{"formula": "hexagonal WSeS", "sg": "P-6m2", "case": "+2.4% (0001) biaxial strain", "xc": "HSE06@PBE", "calculated smallest direct gap [eV]": 1.663, "lab value": "WSeS (alloy, P63/mmc): optical gap 1.77 eV (1 layer, micro-photoluminescence peak)"}
{"formula": "gaspéite (NiCO3)", "case": "[11-20], [1-100] shear strain component = +1.5%", "xc": "mBJ", "calculated smallest direct gap [eV]": 5.219}
{"formula": "orthorhombic Ga5AlP6", "sg": "C222", "case": "+2.4% biaxial (001) strain at constant perpendicular cell length", "xc": "HSE06@PBE", "calculated smallest direct gap [eV]": 2.194}
{"formula": "orthorhombic SnSi3O8", "sg": "Fmm2", "xc": "LDA", "calculated smallest direct gap [eV]": 3.263}
{"formula": "tetragonal HfZr3O8", "sg": "P-42m", "xc": "GW (G0W0 from PBEsol)", "calculated smallest direct gap [eV]": 5.923}
{"formula": "rhombohedral Ag2TaNbO6", "sg": "R3", "case": "+1% (0001) biaxial strain", "xc": "PBEsol", "calculated smallest direct gap [eV]": 1.836}
{"formula": "tetragonal Cs2BaPbCl6", "sg": "P4/mmm", "xc": "HSE06@PBE", "calculated smallest direct gap [eV]": 3.585}
{"formula": "K2Ge2Se5", "sg": "P21/m", "case": "+6.75% shear strain between [001] and [010]", "xc": "PBE0", "calculated smallest direct gap [eV]": 3.542}
{"formula": "demicheleite-(Br) (BiSBr)", "case": "uniaxially strained by +3.6% along [010], zero transverse strain", "xc": "HSE06@PBE", "calculated smallest direct gap [eV]": 2.696, "lab value": "BiSBr (Pnma): smallest direct gap 2.03 eV (film, photothermal deflection spectroscopy)"}
{"formula": "trigonal W2S3Se", "sg": "P-3m1", "case": "+2.4% (0001) biaxial strain", "xc": "LDA (VWN)", "calculated smallest direct gap [eV]": 1.370}
{"formula": "NaSbBr4", "case": "sheet", "xc": "LDA", "calculated smallest direct gap [eV]": 2.133}
{"formula": "WO2", "case": "sheet", "xc": "HSE06@PBE", "calculated smallest direct gap [eV]": 2.708}
{"formula": "trigonal Ge2SbScTe5", "sg": "P3m1", "case": "uniaxially strained by +2% along [1-100], zero transverse strain", "xc": "rev-vdW-DF2", "calculated smallest direct gap [eV]": 0.439}
{"formula": "trigonal S", "sg": "P3121", "xc": "r2SCAN", "calculated smallest direct gap [eV]": 2.597}
{"formula": "orthorhombic CuBiSeCl2", "sg": "Cmcm", "case": "+2.4% biaxial (001) strain at constant perpendicular cell length", "xc": "PBEsol+D3(BJ)", "calculated smallest direct gap [eV]": 0.418, "lab value": "unstrained CuBiSeCl2 (Pnma): band gap 1.33 eV (powder, 300 K, diffuse reflectance)"}
{"formula": "tetragonal Mg2SnSiN4", "sg": "I-4", "xc": "PBE", "calculated smallest direct gap [eV]": 2.501}
{"formula": "monoclinic WMoS4", "sg": "Pm", "case": "+1% (001) biaxial strain", "xc": "r2SCAN", "calculated smallest direct gap [eV]": 1.692, "lab value": "unstrained WMoS4 (alloy, P63/mmc): smallest direct gap 1.92 eV (80 K, reflectance)"}
{"formula": "tetragonal WS3", "sg": "P-421m", "case": "P = 1.5 GPa", "xc": "rev-vdW-DF2", "calculated smallest direct gap [eV]": 0.665}
{"formula": "monoclinic CdZnS2", "sg": "Cm", "case": "[100], [010] shear strain component = +5.4%", "xc": "PBEsol", "calculated smallest direct gap [eV]": 1.355}
{"formula": "trigonal Cs4Au6S5", "sg": "P31m", "case": "P = 2 GPa", "xc": "HSE06@PBE", "calculated smallest direct gap [eV]": 3.106}
{"formula": "tetragonal Ba2ZrPbO6", "sg": "P4/mmm", "case": "+1.2% (001) biaxial strain", "xc": "HSE06@PBE", "calculated smallest direct gap [eV]": 2.262}
{"formula": "trigonal Al4TeSeS2", "sg": "P3m1", "case": "P = 6 GPa", "xc": "r2SCAN+D3(BJ)", "calculated smallest direct gap [eV]": 1.851}
{"formula": "tetragonal ZnO", "sg": "P42/mnm", "case": "[001] axis strained uniaxially by +2%", "xc": "HSE06@PBE", "calculated smallest direct gap [eV]": 2.522, "lab value": "unstrained ZnO (P63mc): band gap 3.37 eV (powder, 10 K, photoluminescence)"}
{"formula": "ZnSn3O4", "case": "2D form", "xc": "HSE06", "calculated smallest direct gap [eV]": 3.567}